DFT results

| Compound | Space group | experimental value | Theory | Volume per atom [Å^3/atom] |
|---|---|---|---|---|
| BaCa2Br6 | P-31m | - | GGA-PBE | 38 |
| KMo3Te3 | P63/m | - | r2SCAN+rVV10 | 26 |
| NiRh | I41/amd | - | GGA-PBE | 13 |
| Li2Pd2In | P41212 | - | r²SCAN | 15 |
| CaHfTa2O8 | P2 | - | r²SCAN | 12 |
| MnVO4 | P-421m | - | r²SCAN | 9 |
| ordered Ga0.5Al0.5P | P63mc | - | r2SCANh | 20 |
| Ta3C2N | R-3m | - | r²SCAN | 11 |
| NiTa2Se7 | C2/m | - | r²SCAN | 23 |
| InPF6 | R-3m | - | r²SCAN | 15 |
| SrCdSi2O6 | C2/c | - | r²SCAN | 13 |
| PbSn2IF5 | Cm | - | GGA-PBE | 23 |
| NaScTe2 | Pnma | - | r²SCAN | 28 |
| PtAu8In | Cmmm | - | r²SCAN | 18 |
| Cu4NiS4 | I4/m | - | r²SCAN | 17 |
| Li3OF | P63/mmc | - | r²SCAN | 9 |
| Rh2BeAl | Fm-3m | - | r²SCAN | 12 |
| VReBr6 | P31m | - | r2SCAN+U | 31 |
| RbInTe2 | I4/mcm | - | r2SCAN+rVV10 | 36 |
| NaIO3 (sodium iodate) | Pnma | volume = 14.94 Å³/atom (diffraction) | GGA-PBE | 16 |
| Cs2PbMnF6 | Fm-3m | - | r2SCANh | 19 |
| Rh2MoO6 | P42/mnm | volume = 10.68 Å³/atom (diffraction) | r²SCAN | 11 |
| CaNi2P2 | I4/mmm | - | r2SCAN+rVV10 | 14 |
| Cs3NiS3 | P63/m | - | r²SCAN | 41 |
| FeO (iron(II) oxide) | C2/c | FeO (R-3m): volume = 10.05 Å³/atom (10 K, diffraction) | r2SCAN+U | 11 |
| ScZrCo2 | Fm-3m | - | r²SCAN | 16 |
| CaCd2P2 | P-3m1 | volume = 22.28 Å³/atom (diffraction) | r2SCAN+rVV10 | 22 |
| ZrRhAs | Pnma | - | r²SCAN | 17 |
| Li2WTcO6 | R3 | - | r2SCAN+U | 10 |
| LiMn2FeO4 | Pmn21 | - | r2SCAN+U | 12 |
| InReO4F2 | P-1 | - | r2SCAN+rVV10 | 15 |
| PrOBr | P4/nmm | volume = 20.59 Å³/atom (293 K, diffraction) | GGA-PBE | 25 |